Calculations on NbO (Pm-3m) (+3% biaxial strain in the (110) plane) with SOGGA11 (remark: without LO-TO splitting) yield a highest phonon wavenumber at q = 0 (without LO–TO splitting) of 433 cm^-1.
With DFT-HSE06, we obtain for CaGa<sub>2</sub>Li<sub>2</sub>Sc (P-3m1) (remark: without LO-TO splitting) a highest phonon wavenumber at q = 0 (without LO–TO splitting) of 400 cm^-1.
With DFT-HSE06, we obtain for BaGe<sub>3</sub>Pd (I4mm) (external pressure of 0.5 GPa) (remark: without LO-TO splitting) a highest phonon wavenumber at q = 0 (without LO–TO splitting) of 195 cm^-1.
Calculations on BiLaO<sub>2</sub>Te (I4mm) (cell parameters taken from LaYO<sub>2</sub>Te) with DFT-PBEsol (remark: without LO-TO splitting) yield a highest phonon wavenumber at q = 0 (without LO–TO splitting) of 425 cm^-1.
With DFT-r2SCAN, we obtain for CoPt8 (I4/mmm) (+0.75% biaxial strain in the (001) plane) (remark: without LO-TO splitting) a highest phonon wavenumber at q = 0 (without LO–TO splitting) of 184 cm^-1.
With MACE-MPA-0 (machine-learned potential), we obtain for Ag<sub>2</sub>GeMgSSe<sub>3</sub> (Cm) (remark: without LO-TO splitting) a highest phonon wavenumber at q = 0 (without LO–TO splitting) of 311 cm^-1.
With DFT-r2SCAN, we obtain for AuLa<sub>5</sub>S<sub>8</sub> (I-4) (remark: without LO-TO splitting) a highest phonon wavenumber at q = 0 (without LO–TO splitting) of 288 cm^-1.
Calculations on Ta<sub>3</sub>W (Fm-3m) (cell parameters taken from V<sub>3</sub>W) with DFT-PBEsol (remark: without LO-TO splitting) yield a highest phonon wavenumber at q = 0 (without LO–TO splitting) of 263 cm^-1.
Calculations on Cl<sub>4</sub>CuSc (I-4) with DFT-HSE06 (remark: without LO-TO splitting) yield a highest phonon wavenumber at q = 0 (without LO–TO splitting) of 372 cm^-1.
With SevenNet-0 (machine-learned potential), we obtain for AuCuPd<sub>2</sub>V<sub>6</sub> (Amm2) (-3% strain applied along the [001] axis) (remark: without LO-TO splitting) a highest phonon wavenumber at q = 0 (without LO–TO splitting) of 318 cm^-1.
With DFT-PBEsol, we obtain for Mo<sub>4</sub>Ta<sub>3</sub> (R-3m) (remark: without LO-TO splitting) a highest phonon wavenumber at q = 0 (without LO–TO splitting) of 242 cm^-1.
Calculations on Al<sub>2</sub>BGa<sub>4</sub>P<sub>7</sub> (R3m) with PET-OMAD-S (machine-learned potential) (remark: without LO-TO splitting) yield a highest phonon wavenumber at q = 0 (without LO–TO splitting) of 709 cm^-1.
With DFT (LDA), we obtain for Te<sub>2</sub>Ti (R3m) (remark: without LO-TO splitting) a highest phonon wavenumber at q = 0 (without LO–TO splitting) of 274 cm^-1.
Calculations on CuSiO3 (Pmma) (+1% biaxial strain in the (001) plane, other dimensions held) with SevenNet-0+D3(BJ) (machine-learned potential) (remark: not the ground state; without LO-TO splitting) yield a highest phonon wavenumber at q = 0 (without LO–TO splitting) of 898 cm^-1.
With DFT-PBEsol, we obtain for Ta3AlC2 (P63/mmc) (+1.5% uniaxial strain along [0001], other dimensions held) (remark: without LO-TO splitting) a highest phonon wavenumber at q = 0 (without LO–TO splitting) of 696 cm^-1.
Calculations on Ge<sub>3</sub>SiTiV (C2) with DFT-PBEsol (remark: without LO-TO splitting) yield a highest phonon wavenumber at q = 0 (without LO–TO splitting) of 349 cm^-1.
Calculations on Mo<sub>8</sub>NbTaW<sub>2</sub> (P-1) (ε<sub>biax</sub> = +2.4% in the (100) plane) with MACE-MPA-0 (machine-learned potential) (remark: without LO-TO splitting) yield a highest phonon wavenumber at q = 0 (without LO–TO splitting) of 241 cm^-1.
Calculations on InNY<sub>3</sub> (Pm-3m) with DFT-r2SCAN (remark: without LO-TO splitting) yield a highest phonon wavenumber at q = 0 (without LO–TO splitting) of 404 cm^-1.
When unstrained KO3Ta (Pm-3m) is measured, the highest zone-centre phonon is 543 cm⁻¹ (powder, 300 K, infrared reflectivity). With DFT-r2SCAN, we obtain for KO<sub>3</sub>Ta (Pm-3m) (sheared by +1.2% between the [110] and [001] axes) (remark: without LO-TO splitting) a highest phonon wavenumber at q = 0 (without LO–TO splitting) of 536 cm^-1.
Calculations on Au<sub>2</sub>CaSi (R-3m) with DFT-PBEsol (remark: without LO-TO splitting) yield a highest phonon wavenumber at q = 0 (without LO–TO splitting) of 259 cm^-1.
With DFT-r2SCAN, we obtain for CrB-type YSi (Cmcm) (-1.6% uniaxial strain along [100]) (remark: without LO-TO splitting) a highest phonon wavenumber at q = 0 (without LO–TO splitting) of 334 cm^-1.
Calculations on CoFeNi<sub>2</sub> (P4/mmm) (ε<sub>biax</sub> = -1% in the (001) plane) with MACE-MPA-0 (machine-learned potential) (remark: without LO-TO splitting) yield a highest phonon wavenumber at q = 0 (without LO–TO splitting) of 271 cm^-1.
Calculations on SeV (P6<sub>3</sub>/mmc) with BLYP (remark: not the ground state; without LO-TO splitting) yield a highest phonon wavenumber at q = 0 (without LO–TO splitting) of 228 cm^-1.
With PET-OMat-S (machine-learned potential), we obtain for Sc4InGaN2 (P-6m2) (remark: without LO-TO splitting) a highest phonon wavenumber at q = 0 (without LO–TO splitting) of 452 cm^-1.